DFT results

We ran GW (G0W0@HSE06) on tetragonal SrSe3 (P-421m, No. 113) (at the lattice parameters of SrS3) and found that its calculated band gap is 2.16 eV. When cubic CoRhV6 (Pm-3, No. 200) is calculated with GGA-PBEsol, the resistivity at 300 K is 34.1 μΩ cm. When rhombohedral MgGeS3 (R-3, No. 148) is calculated with revTPSS, the electron effective mass is 0.51 m_e. We ran GGA-PBEsol on Ru2Cu2Co (Immm) and found that its lowest optical phonon at the zone centre (negative if imaginary) is 111.2 cm⁻¹. In the lab, unstrained ZrN (Fm-3m) shows a volume of 11.99 Å³/atom (diffraction). We ran GGA-PBEsol on B1 ZrN (-0.8% equibiaxial strain in (111)) and found that its volume is 11.7 Å³/atom. When monoclinic Au2Ag4NaRbS4 (C2/m, No. 12) is calculated with BLYP, the shear modulus (Hill average) is 4.00 GPa, the Young's modulus (Hill average) is 11.05 GPa, the highest zone-centre vibration of the computed cell is 327.2 cm⁻¹, the Poisson's ratio (Hill average) is 0.381, the longitudinal speed of sound in a polycrystal is 2.048 km/s and the transverse speed of sound in a polycrystal is 0.897 km/s. When L12 TiIr3 (Pm-3m) (-1% biaxial strain in the (001) plane) is calculated with PBEsol+DMFT, the largest lasting moment of a d shell in the paramagnet is 0.056 μB, the largest instantaneous moment of a d shell is 1.565 μB and the mass enhancement of the quasiparticles is 1.016. When ZrGe2S2Se4 (C2) is calculated with HSE (remark: doubtful: the result may owe much to the strain of another method's geometry), the calculated band gap is 0.00 eV. When orthorhombic Be2SiCN4 (I212121, No. 24) is calculated with BLYP, the hole mass (harmonic mean over directions) is 1.417 m_e. We ran DFT-LDA on rhombohedral InZr2C (R-3m, No. 166) and found that its density of states within about 0.2 eV of the Fermi level is 0.301 states/eV per atom and its mean Fermi velocity is 5.202 10⁵ m/s. We ran DFT-LDA on orthorhombic SnCs2Br3ClI2 (Fmm2, No. 42) and found that its electron effective mass is 0.22 m_e. When rhombohedral PtPdF6 (R-3, No. 148) (+1% strain along the [0001] axis, no transverse cell relaxation) is calculated with OFR2, the density of states within about 0.2 eV of the Fermi level is 1.063 states/eV per atom. When hexagonal SnCN2 (P63/mmc, No. 194) is calculated with DFT-LDA, the volume is 15.5 Å³/atom. When unstrained PdMn (P4/mmm) is measured, the band gap is 0 eV (metallic, no gap). We ran r2SCAN+rVV10 on B2 PdMn (Pm-3m, No. 221) (-1% equibiaxial strain in (110)) (remark: not the ground state) and found that its calculated band gap is 0.00 eV. We ran r²SCAN on tetragonal Zr2N2O (I4/mmm, No. 139) and found that its volume is 17.8 Å³/atom. When tetragonal SrClBr (P4/nmm, No. 129) is calculated with AFQMC, the cohesive energy is 4.147 eV/atom.